DFT results

At the HSE06 hybrid DFT level, monoclinic VCaRbI$_2$Cl$_4$ [C2] (opposite spins on successive (001) layers) shows a calculated E$_g$ of 2.67 eV.
According to r2SCAN meta-GGA, tetragonal MoZrSi [I4/mmm] has a density of 6.936 g/cm^3, a mean NN distance of 2.696 Å, a lattice parameter along the a axis of 3.787 Å, a lattice parameter c of 14.37 Å and an average distance from the Mo site to its 8 nearest neighbors of 2.674 Å.
At the HSE06 hybrid DFT level, tetragonal CuAu$_2$Sb [P4/mmm] shows an electronic DOS in a window of about ±0.2 eV centered on the Fermi energy of 0.288 states/eV per atom and a mean carrier speed at the Fermi energy of 9.561 10⁵ m/s.
According to PET-OMAD-S (machine-learned potential), monoclinic PbTl$_2$Br$_4$ [C2/m] (uniaxially strained by -3.6% along [100], zero transverse strain) has a strain energy per atom of 1.650 meV atom⁻¹ and a σ$_{uniaxial}$ (tensile > 0) of -0.428 GPa.
At the rMS-RPBEl level, tetragonal Ni$_4$PtPd$_2$Co [P4/mmm] shows a net spin moment of 0.74 μB/atom.
According to r2SCAN meta-GGA, rhombohedral ordered Cs$_{0.25}$Rb$_{0.75}$GdS$_2$ [R$\bar{3}$m] has an elastic stiffness c33 of 79.82 GPa, an elastic stiffness c44 of 25.46 GPa, a largest local magnetic moment (spin contribution) of 7.004 μ_B, a ν$_{VRH}$ of 0.247, a longitudinal wave velocity of the polycrystalline aggregate of 4.167 km s⁻¹ and a transverse wave speed c$_T$ in a polycrystalline solid of 2.415 km s⁻¹.
At the HSE12s+SOC level, hexagonal AlPtZr [P$\bar{6}$2m] (-3% strain applied along the [1$\bar{1}$00] axis) shows a calculated E$_g$ of 0.00 eV.
At the MACE-MPA-0 (machine-learned potential) level, CuAl3P2Se2 [P-4m2] (remark: without LO-TO splitting) shows a highest-frequency Γ mode without LO–TO splitting of 424 1/cm.
At the ωB97X level, trigonal TaHfScO$_6$ [P$\bar{3}$1c] (biaxial ε$_∥$ = -0.75%, (0001) plane) shows a calculated E$_g$ of 10.36 eV.
According to DFT-LDA, V3Mo2Cr4 [P-3m1] (+4.5% shear strain between [1-100] and [11-20]) has an electronic DOS in a window of about ±0.2 eV centered on the Fermi energy of 0.588 states/eV per atom.
At the SevenNet-l3i5 (machine-learned potential) level, Rb2Pb2AsP [R3m] shows a Voigt–Reuss–Hill shear modulus of 7.12 GPa, a Hill-averaged Young's modulus of 19.07 GPa, an elastic stiffness c11 of 35.94 GPa, an elastic stiffness c12 of 15.31 GPa, an elastic stiffness c13 of 11.65 GPa and an elastic stiffness c33 of 29.55 GPa.
At the mBEEF level, monoclinic SnRh [C2/m] shows an electronic DOS in a window of about ±0.2 eV centered on the Fermi energy of 0.246 states/eV per atom and a mean carrier speed at the Fermi energy of 4.770 10⁵ m/s.
According to PET-OMat-S (machine-learned potential), Nb4Co3Ni3Ti2 [Pm] has a B$_0$ of 177 GPa.
According to DFT-LDA, trigonal ScHgCsF$_6$ [P312] (remark: doubtful) has a hole effective mass (harmonic mean over directions) of 5.971 m_e.
According to r2SCAN meta-GGA, orthorhombic Co$_2$SrO$_3$ [Cmmm] (remark: doubtful) has a net spin moment of 0.46 μB/atom.
According to LDA+SOC, rhombohedral aluminum antimonide [R$\bar{3}$m] (under 6 GPa) has a mean atomic volume of 20.4 Å^3/atom. In experiments on AlSb (F-43m) at ambient pressure, the volume is 28.86 Å³/atom (diffraction).
At the DFT (PBEsol) level, NbFePd4 [Cmmm] shows a lattice parameter along the a axis of 3.858 Å, a unit cell dimension b of 11.56 Å, a lattice parameter c of 3.871 Å, a density of 11.05 g/cm^3 and a mean NN distance of 2.674 Å.
According to HSE06 hybrid DFT, LaIr2GaSi [I4mm] has a formation enthalpy of -1.08 eV atom⁻¹.
According to rVV10, monoclinic SnIrTe$_4$ [P2/m] has a Debye temperature (elastic) of 191.3 K.
At the r2SCAN meta-GGA level, orthorhombic InAgTeS [I2$_1$2$_1$2$_1$] (uniaxially strained by +2% along [100], zero transverse strain) shows a strain energy per atom of 1.810 meV atom⁻¹ and a σ$_{uniaxial}$ (tensile > 0) of 1.043 GPa.
According to MS1, B1 plutonium monoantimonide has a net spin moment of 2.50 μB/atom. Experimentally, it has a saturation moment per atom of 0.34 μB (single crystal, 5 K, SQUID magnetization).
According to DFT-LDA, orthorhombic B$_3$AlNP$_3$ [Amm2] (remark: doubtful: it includes the strain energy of another functional's geometry) has a formation enthalpy of -0.52 eV atom⁻¹.
At the r2SCAN+SOC level, cubic CdRh$_7$ [Fm$\bar{3}$m] shows an electronic DOS in a window of about ±0.2 eV centered on the Fermi energy of 1.137 states/eV per atom.
At the rMS-RPBEl level, monoclinic Mn$_6$Mo$_2$NbSi$_3$ [C2/m] (remark: doubtful: it includes the strain energy of another functional's geometry) shows a formation enthalpy of -0.23 eV atom⁻¹.